First-principles data

Al₂Ga₂NP₃ (R3m, No. 160), (11-20) surface plane, 5.5 Å film by mBEEF → theoretical band gap 1.14 eV
IrBiO4 (P21/c) by HSE06 → theoretical band gap 0.00 eV
In₈Se, (100) thin film, about 11 Å thick, with Fe for the outermost In by HISS → theoretical band gap 0.00 eV
ordered Mg₀.₈Zn₀.₂In (P4/mmm, No. 123), (1 0 1) surface plane, 12.6 Å film by HISS → theoretical band gap 0.00 eV
fcc Ir, (3 1 1) surface plane, 3.5 Å film by HSE03 → theoretical band gap 0.00 eV [measured: bulk Ir (Fm-3m): band gap 0 eV (a metal, no gap)]
KPbBi (P63mc), (10-10) surface, 4.0 Å film by HSE06 → theoretical band gap 0.59 eV
ordered In₀.₂Ga₀.₂Al₀.₆As (Cm, No. 8) by r2SCAN → theoretical band gap 1.62 eV
L12 Mn₃Sb (Pm-3m, No. 221), (1 1 1) surface plane, 8.7 Å film by HSE06 → theoretical band gap 0.00 eV
K₂Ni₃Se₄ (Fddd, No. 70), (0 1 0) surface plane, 5.2 Å film by PBEsol → theoretical band gap 0.00 eV
ScIn2CrO6 (R3) by HSE06 → theoretical band gap 3.53 eV
Ag₂Au₄CdSn₂ (Cm, No. 8) by HSE06 → theoretical band gap 0.00 eV
FSeTe (P-1, No. 2) by LDA → theoretical band gap 0.00 eV